Crystal; Symmetry; Case; Method; Volume [Å³ per atom]; expt.
Ti3SnSe6Te2; P3m1, No. 156; external pressure of 4.5 GPa; rev-vdW-DF2; 21.8; -
Pd4Pt2La2B; I4/mmm, No. 139; biaxially strained by +2% in the (001) plane; DFT (PBEsol); 17.2; -
WTaHf2S8; P3m1, No. 156; -; rVV10; 20.9; -
Sn2Ta3Zr; Fmm2, No. 42; -; DFT (PBEsol); 19.8; -
NbAlSr2O6; P4/mmm, No. 123; P4/mmm-type order, 33% pairs of dissimilar atoms; DFT (r2SCAN); 12.0; -
Al5Co4Mo; P4/mmm, No. 123; -; MACE-MPA-0 (machine-learned potential); 12.3; -
GaZnAsS; R3m, No. 160; biaxially strained by +1.6% in the (0001) plane; DFT (PBEsol); 21.5; -
YGdP2; R-3m, No. 166; biaxially strained by +1.2% in the (0001) plane; PET-OMat-S (machine-learned potential); 23.6; -
FeSi2; Fm-3m, No. 225; -; DFT (r2SCAN); 12.7; FeSi2 (P4/mmm): volume = 12.47 Å³/atom (diffraction)
D022 Pd3Nb; I4/mmm, No. 139; -; DFT (r2SCAN); 15.3; volume = 15.01 Å³/atom (diffraction)
C20H16Br2; P-1, No. 2; biaxially strained by +0.8% in the (001) plane; r2SCAN+rVV10; 10.3; unstrained C20H16Br2 (P-1): volume = 10.60 Å³/atom (133 K, diffraction)
Fe3Cu3Co2; Pm, No. 6; -; EAM (force field); 11.7; -
Cu3AlTi; R3m, No. 160; R3m-type order, 50% pairs of dissimilar atoms; SevenNet-0 (machine-learned potential); 13.5; -
CrRbCs2F6; Fm-3m, No. 225; -; MS-B86bl; 21.1; -
Al6MoNb; Cmmm, No. 65; -; DFT (r2SCAN); 15.3; -
AgBaN; C2/c, No. 15; uniaxial [010] strain of -1.2%; DFT (r2SCAN); 22.7; -